DFT results

Crystal; Symmetry; System; Functional; Remark; Highest zone-center phonon [cm⁻¹]; measured
K3Na2Br5; I4/mmm, tetragonal; -; PBEsol; without LO-TO splitting; 168; -
BaSnZr2O6; Pmm2, orthorhombic; -; PW91; without LO-TO splitting; 691; -
MgAl2As2; R-3m, rhombohedral; -; PBE; without LO-TO splitting; 410; -
Zr3C2; P63/mmc, hexagonal; -; PBE; without LO-TO splitting; 586; -
hexagonal diamond Si; P63/mmc; -0.5% uniaxial strain along [1-100]; PW91; without LO-TO splitting; 501; unstrained Si (4-layer polytype, P63/mmc): highest zone-centre phonon = 516 cm⁻¹ (powder, Raman at room temperature)
Cd2SSe; P3m1, trigonal; biaxially strained by -4.5% in the (0001) plane, cell otherwise fixed; PBEsol; without LO-TO splitting; 307; -
defect chalcopyrite ZnIn2Se4; -; biaxially strained by +2% in the (001) plane, cell otherwise fixed; PBE; without LO-TO splitting; 192; -
TiMoN2; P-3m1, trigonal; -; PBEsol; without LO-TO splitting; 623; -
Mg2SnGeO6; R3, rhombohedral; -; MACE-MPA-0 (machine-learned potential); without LO-TO splitting; 634; -
BiSbSe2Te; -; sheet, +1.5% biaxial strain in its plane; LDA; without LO-TO splitting; 185; -
Hf2SnO6; P-3m1; at 5 GPa; PBEsol; without LO-TO splitting; 609; -
ZnSiN2; R3m, rhombohedral; -; PBEsol; without LO-TO splitting; 999; -
Li6O2ClBr; P4/mmm, tetragonal; +2.4% uniaxial strain parallel to [001]; PBEsol+D3(BJ); without LO-TO splitting; 616; -
C; R-3m; -0.8% biaxial strain in the (0001) plane; rev-vdW-DF2; without LO-TO splitting; 1609; unstrained C (diamond, Fd-3m): highest zone-centre phonon = 1332 cm⁻¹ (single crystal, Raman)
CrSi2; P6422; at 4.5 GPa; PBE; without LO-TO splitting; 482; CrSi2 (P6422) at ambient pressure: highest zone-centre phonon = 456 cm⁻¹ (single crystal, 295 K, circularly polarised Raman)
CdI2-type HfSe2; -; -1% (0001) biaxial strain; LDA; without LO-TO splitting; 224; -